Formula & Space group & System & lab value & Functional & Remark & Result \\
\hline
Ba2LuPuO6 & C2/m & - & - & r²SCAN & - & maximum local magnetic moment 2.74 μB; magnetization 0.00 T; E(lowest non-FM order) − E(FM) -2 meV per magnetic atom \\
RbCa(O$_2$)$_3$ & Pm$\bar{3}$, #200 & - & - & r²SCAN & the magnetic order is undecided & net magnetization 0.0 Bohr magnetons per atom \\
Ba$_3$Zn$_2$As$_4$ & C2/m, #12 & - & volume = 28.08 Å³/atom (296 K, diffraction) & r²SCAN & - & average volume per atom 28 Å³ per atom \\
Pd$_8$In$_2$Se & P4/mmm, #123 & - & - & r²SCAN & - & net magnetization 0.0 Bohr magnetons per atom \\
cubic perovskite cesium calcium bromide & - & start: r²SCAN & - & G0W0@r²SCAN & - & smallest vertical quasi-particle gap at the G₀W₀ level with an r²SCAN reference 7.54 eV; smallest vertical gap minus band gap by single-shot GW on r2SCAN orbitals 0.25 eV \\
RbMn2PO & I4mm & - & - & r²SCAN+rVV10 & - & average volume per atom 19 Å³ per atom \\
Fe2TiS4 & I-42m & - & - & r²SCAN & - & computed minimum direct band gap 0.60 eV \\
Cr$_2$Ru$_2$C & P$\bar{3}$m1, #164 & - & - & r²SCAN & - & net magnetization 0.0 Bohr magnetons per atom \\
ordered Zr$_{2.5}$Ti$_{0.5}$O & Pmm2, #25 & - & - & r²SCAN & - & heat of formation -1.5 eV per atom \\
Cr$_2$Th$_3$P$_2$O$_4$ & I4/mmm, #139 & - & - & r²SCAN & - & net magnetization 0.0 Bohr magnetons per atom \\
TiFe3Co8Al4 & R-3m & - & - & r²SCAN & - & heat of formation -0.4 eV per atom \\
Sr$_2$GeP$_4$ & I$\bar{4}$2d, #122 & - & - & r²SCAN & - & average volume per atom 25 Å³ per atom \\
NaSn$_4$(PO$_4$)$_3$ & R3c, #161 & - & - & DD-r²SCANH with spin-orbit coupling & - & computed E$_g$ 6.0 eV \\
LiMnTiI$_6$ & P312, #149 & - & - & r²SCAN+U+rVV10 & - & computed E$_g$ 1.0 eV \\
Ag$_3$Ni$_2$F$_7$ & C2/m, #12 & - & - & r²SCAN+U & - & average volume per atom 14 Å³ per atom \\
Sr$_2$AsCl & P2$_1$/c, #14 & - & - & r²SCAN & - & net magnetization 0.0 Bohr magnetons per atom \\
Sc$_2$CrO$_5$ & Imm2, #44 & - & - & r²SCAN+U & the magnetic order is undecided & net magnetization 0.2 Bohr magnetons per atom \\
MoGeSi & Pnma, #62 & - & - & r²SCAN & - & net magnetization 0.0 Bohr magnetons per atom \\
NaCaCrF$_6$ & P$\bar{3}$1c, #163 & - & - & r²SCAN+U & the magnetic order is undecided & net magnetization 0.3 Bohr magnetons per atom \\
MnScO$_3$ & R3, #146 & - & - & r²SCAN+U & - & heat of formation -2.9 eV per atom \\
Li$_2$MnZnP$_2$ & P4/nmm, #129 & - & - & r²SCAN+rVV10 & - & heat of formation -0.7 eV per atom \\
Bi2TeSe2 & P-3m1 & - & Bi2TeSe2 (skippenite, R-3m): density = 7.94 g/cm³ (calculated from X-ray cell) & r²SCAN+rVV10 & - & density ρ 7.41 g/cc; cohesive energy 2.94 eV per atom \\
Cd$_3$PCl$_3$ & Pm$\bar{3}$m, #221 & - & - & r²SCAN+rVV10 & - & heat of formation -0.9 eV per atom \\
Na$_3$SeS$_2$ & P$\bar{6}$2m, #189 & - & - & HSE06 & - & computed minimum direct band gap 2.14 eV \\
WCoSi & Cmcm, #63 & - & - & r²SCAN & - & density ρ 12.54 g/cc; energy relative to the most stable decomposition products -35 meV per atom; DOS at the Fermi level 0.57 per eV per atom \\
SnClF (tin(II) chloride fluoride) & Pnma, #62 & - & - & r²SCAN+rVV10 & - & density ρ 4.35 g/cc; energy relative to the most stable decomposition products -5 meV per atom; cohesive energy 3.74 eV per atom \\
LaNiO$_2$(OH) & Pmc2$_1$, #26 & - & - & r²SCAN+U & - & heat of formation -2.2 eV per atom \\
LiMg$_2$Mn$_2$Te$_5$ & C2, #5 & - & - & r²SCAN & - & net magnetization 0.9 Bohr magnetons per atom \\
TlI$_7$ & P2$_1$/m, #11 & - & - & r²SCAN+rVV10 & - & heat of formation -0.1 eV per atom \\
Li2SiF6 & P312 & - & - & r²SCAN & - & lowest direct bandgap of the r²SCAN bands used as model input 9.64 eV \\
CoNiBe$_3$ & P4/mmm, #123 & - & - & r²SCAN & - & elastic shear modulus 136.3 GPa; Young modulus 329 GPa \\
SrPd$_2$Ga$_2$ & I4/mmm, #139 & - & - & r²SCAN & - & heat of formation -0.7 eV per atom \\